Task: estimate the SevenNet-l3i5 (machine-learned potential) result for monoclinic Ge2OF5 (space group C2/m).
Answer: average volume per atom 12 Å³ per atom

Task: estimate the DFT-PBE result for hexagonal Sc2Al (space group P63/mmc).
Answer: average volume per atom 21 Å³ per atom

Task: estimate the PBE+D3(BJ) result for romarchite (tin(II) oxide) (input structure in space group P4/nmm).
Answer: average volume per atom 18 Å³ per atom
Experiment gives it a volume of 17.46 Å³/atom (diffraction).

Task: estimate the DFT (r2SCAN) result for tetragonal indium(II) selenide (InSe) (space group I4/mcm).
Answer: average volume per atom 28 Å³ per atom

Task: estimate the DFT (r2SCAN) result for tetragonal Ti2Ru3RhAl2 (space group P4/mmm).
Answer: average volume per atom 14 Å³ per atom

Task: estimate the DFT (r2SCAN) result for cubic dimagnesium plumbide (Mg2Pb) (space group Fm-3m).
Answer: average volume per atom 26 Å³ per atom
Experiment gives Mg2Pb (Fm-3m) a volume of 26.38 Å³/atom (293 K, diffraction).

Q: What does MACE-MPA-0 (machine-learned potential) give for trigonal Cd3SeTe2 (space group P-3m1)?
A: The average volume per atom is 27 Å³ per atom.

Q: What does GFN1-xTB (tight binding) give for trigonal In5ScN6 (space group P31m)?
A: The average volume per atom is 15 Å³ per atom.

Q: What does DFT-PBE give for monoclinic Ru6PdNiSi4 (space group Pm)?
A: The average volume per atom is 13 Å³ per atom.

Q: What does DFT (r2SCAN) give for orthorhombic GeTaCSn (space group Pmm2)?
A: The average volume per atom is 20 Å³ per atom.

Task: estimate the PET-OMat-S (machine-learned potential) result for CdO (space group Fm-3m) (+1.6% uniaxial strain along [110]).
Answer: average volume per atom 14 Å³ per atom
In the lab, unstrained CdO (Fm-3m) shows a volume of 12.94 Å³/atom (diffraction).

Task: estimate the DFT-PBEsol result for monoclinic Sn2Ge3SiN8 (space group Cm) (+2.4% axial strain in the [001] direction).
Answer: average volume per atom 11 Å³ per atom

Task: estimate the GFN1-xTB (tight binding) result for wurtzite GaAs (space group P63mc).
Answer: average volume per atom 24 Å³ per atom
In experiments on GaAs (F-43m), the volume is 22.59 Å³/atom (diffraction).

Task: estimate the PBE+U result for monoclinic Li3BiFe2O6 (space group C2/m).
Answer: average volume per atom 11 Å³ per atom

Task: estimate the DFT-PBEsol result for monoclinic In3AlB2N6 (space group Cm) (external pressure of 10 GPa).
Answer: average volume per atom 10 Å³ per atom

Task: estimate the DFT (LDA) result for cubic ordered Si0.5Sn0.5 (space group Pm-3m).
Answer: average volume per atom 20 Å³ per atom